How well do first-principles methods describe CaWO4 (I41/a)?

Electronic dielectric constant
- calculated, DFT-PBEsol: 3.929
- calculated, PBE+D3: 3.82
- calculated, PBE+U: 3.73
- calculated, r²SCAN, on the r²SCAN+D4 structure: 3.6
- calculated, r²SCAN with independent particles and G0W0's gap, on the r²SCAN structure: 3.69
- calculated, revPBE+D3: 3.76
- calculated, PBE0: 3.39
- calculated, DFT-HSE06: 3.45
- calculated, r²SCAN+D3(BJ): 3.605
- calculated, BLYP: 3.63
- calculated, DFT-PBE: 3.758
- calculated, DFT (LDA): 4.08
- calculated, DFT-r2SCAN: 3.605
- calculated, r²SCAN with independent particles and r²SCAN's gap, on the r²SCAN structure: 4.26
- measured: 3.75 (scheelite, along c)
- measured: 3.4 (in the basal plane)
- measured: 3.65 (scheelite, in the basal plane)

C44
- calculated, optB88-vdW: 32.9 GPa
- calculated, revTPSS: 29.7 GPa
- calculated, BEEF-vdW: 28.6 GPa
- calculated, DFT-PBEsol: 28.04 GPa
- calculated, PET-OMat-S+D3(BJ) (machine-learned potential): 25.87 GPa
- calculated, DFT-HSE06: 30.6 GPa
- calculated, vdW-DF2: 32.1 GPa
- calculated, DFT-PBE: 27.7 GPa
- calculated, HSE06+D3: 34.1 GPa
- calculated, revPBE: 24.3 GPa
- calculated, PET-OMAD-S (machine-learned potential): 28.22 GPa
- calculated, DFT (LDA): 31.12 GPa
- calculated, PBE0: 31 GPa
- calculated, DFT-r2SCAN: 34.13 GPa
- measured: 35.2 GPa (1.5 K, ultrasound velocities)

Transverse speed of sound
- calculated, DFT-r2SCAN: 2.5 km/s
- calculated, optB86b-vdW: 2.42 km/s
- calculated, PET-OMAD-S (machine-learned potential): 2.133 km/s
- calculated, rev-vdW-DF2: 2.42 km/s
- calculated, DFT-PBE: 2.34 km/s
- calculated, PET-OMat-S (machine-learned potential): 1.656 km/s
- calculated, vdW-DF2: 2.52 km/s
- calculated, optB88-vdW: 2.46 km/s
- calculated, revPBE+D3: 2.42 km/s
- calculated, LAK: 2.64 km/s
- calculated, RPBE: 2.21 km/s
- calculated, r²SCAN+rVV10: 2.51 km/s
- calculated, vdW-DF3-opt2: 2.41 km/s
- calculated, DFT-PBEsol: 2.151 km/s
- measured: 2.466 km/s (tetragonal, 293 K, Hill average of measured adiabatic single-crystal elastic constants)
- measured: 2.472 km/s (tetragonal, 293 K, Hill average of single-crystal elastic constants)
- measured: 2.465 km/s (tetragonal, 295 K, Hill average of single-crystal elastic constants)

Debye temperature
- calculated, AM05: 319 K
- calculated, optB88-vdW: 345 K
- calculated, r²SCANh: 358 K
- calculated, SCAN: 353 K
- calculated, vdW-DF-cx: 329 K
- calculated, DFT-HSE06: 342 K
- calculated, PET-OMat-S (machine-learned potential): 233.9 K
- calculated, vdW-DF2: 346 K
- calculated, DFT-r2SCAN: 353.1 K
- calculated, PET-OMAD-S (machine-learned potential): 304.9 K
- calculated, BEEF-vdW: 329 K
- calculated, PBE+U: 322 K
- calculated, DFT-PBEsol: 307.2 K
- calculated, DFT-PBE: 325 K
- measured: 348.1 K (tetragonal, 295 K, from elastic constants, Hill average of measured adiabatic single-crystal elastic constants)
- measured: 349.1 K (tetragonal, 293 K, from elastic constants, Hill average of single-crystal elastic constants)
- measured: 349.5 K (tetragonal, 293 K, from elastic constants, Hill average of measured adiabatic single-crystal elastic constants)
- measured: 355 K

Longitudinal speed of sound
- calculated, optB86b-vdW: 4.6 km/s
- calculated, revTPSS: 4.45 km/s
- calculated, DFT-PBE: 4.42 km/s
- calculated, PET-OMat-S (machine-learned potential): 4.018 km/s
- calculated, DFT-PBEsol: 4.394 km/s
- calculated, vdW-DF-cx: 4.51 km/s
- calculated, revPBE+D3: 4.5 km/s
- calculated, PBE+U: 4.41 km/s
- calculated, MACE-MPA-0 (machine-learned potential): 3.847 km/s
- calculated, DFT-r2SCAN: 4.72 km/s
- calculated, vdW-DF2: 4.66 km/s
- calculated, optB88-vdW: 4.66 km/s
- calculated, LAK: 4.91 km/s
- calculated, PET-OMAD-S (machine-learned potential): 4.38 km/s
- measured: 4.616 km/s (tetragonal, 293 K, Hill average of measured adiabatic single-crystal elastic constants)

Lattice constant c
- calculated, DFT-r2SCAN: 11.36 Å
- calculated, DFT-PBE: 11.52 Å
- calculated, r²SCAN+rVV10: 11.26 Å
- calculated, BLYP: 11.68 Å
- calculated, vdW-DF3-opt2: 11.31 Å
- calculated, DFT-PBEsol: 11.25 Å
- calculated, MS2: 11.34 Å
- calculated, AM05: 11.33 Å
- calculated, DFT-HSE06: 11.4 Å
- calculated, DFT (LDA): 11.01 Å
- calculated, r²SCAN+D3: 11.28 Å
- calculated, LAK: 11.43 Å
- calculated, PBE0: 11.4 Å
- calculated, revPBE+D3: 11.45 Å
- measured: 11.39 Å (scheelite)
- measured: 11.35 Å (scheelite, powder, XRD)